How well do first-principles methods describe CsCO2N4 (P-1)?

Volume: expt.: 15.01 Å³/atom (153 K, diffraction) | calculated: DFT (r2SCAN) 15.31 Å³/atom; MACE-MPA-0+D3(BJ) (machine-learned potential) 15.74 Å³/atom; DFT (PBEsol) 15.41 Å³/atom